Simulation summary

sinoite (Si2N2O), Si-site Ge, 1 in 12
functional: DFT-PBE
remark: doubtful: it includes the strain energy of another functional's geometry
substitution energy: 2.86 eV

ordered Ge0.25Si0.75 (11-20) (R3m, #160), 7.8 Å film, hydrogen-capped
functional: BLYP
electron affinity: 3.08 eV

β-Si3N4
functional: HSE06@PBE
computed band gap: 5.75 eV
expt.: Si3N4 (Fd-3m): band gap = 4.85 eV (powder, soft X-ray emission and absorption)

Zr2HfCN2 (P-3m1, #164), neutral N-on-C antisite, 24-atom cell
functional: rev-vdW-DF2
density of states within about 0.4 eV of the Fermi level: 0.295 states/eV per atom

Sn2GeTe2Se4, 2D form
functional: HSE06+D3(BJ)
computed band gap: 0.00 eV

B4N2AsP (11-20) (R3m, #160), 4.5 Å film
functional: DFT-PBE
surface energy: 0.38 J/m²

Al2GaSc3N6 (P1, #1), Al-site Hg (site 1 of 2), 1 in 4
functional: DFT (LDA)
remark: doubtful: the moment doesn't fit the electron count, so bands are partly filled on this k-mesh
computed widest gap near the Fermi level: 1.129 eV
computed gap between filled and empty levels: 0.000 eV

ordered AlAs0.75P0.25 (P-43m, #215)
functional: revPBE+D3(BJ)
bulk modulus: 80 GPa

ordered Hf0.5Zr0.5O2 (100) (C2/m, #12), 11.8 Å film
functional: DFT-PBE
remark: doubtful: the cell's symmetry or starting geometry may have kept it from a lower structure
ionization potential: 6.77 eV

Rh2WTi (110) (P4/mmm, #123), 9.8 Å film
functional: DFT-PBE
work function: 4.24 eV

stannite SnZnCu2Se4, Cu-site Pb, 1 in 8
functional: DFT-PBEsol
lattice constant a: 5.757 Å
lattice constant c: 11.51 Å
mean distance from the doped site to its 4 nearest neighbours: 2.857 Å
change in volume per atom: 4.882 %

CuAu-type In0.5Ga0.5As, As-site Ge, 6.25% Ge
functional: DFT-PBEsol
computed gap between filled and empty levels: 0.000 eV

ordered AlP0.5As0.5 (11-20) (R3m, #160), 9.9 Å film
functional: RPBE
remark: doubtful: it includes the strain energy of another functional's geometry
surface energy: 0.68 J/m²

alpha-quartz GeO2, neutral vacant Ge site, 27-atom cell
functional: rSCAN
net spin moment of the cell: 3.993 μB
largest spin moment on one atom: 0.873 μB

β′-ZnCu (110), 8.4 Å film
functional: DFT-PBE
mean distance to the nearest neighbour: 2.581 Å
distance between the film's outermost nuclei: 6.712 Å
shortest distance between two atoms: 2.575 Å

VTa2B6 (R-3m, #166), neutral vacant vanadium site, 36-atom cell, from the pure elements
functional: r²SCAN+SOC
remark: doubtful: it includes the strain energy of another functional's geometry
defect formation energy: 0.77 eV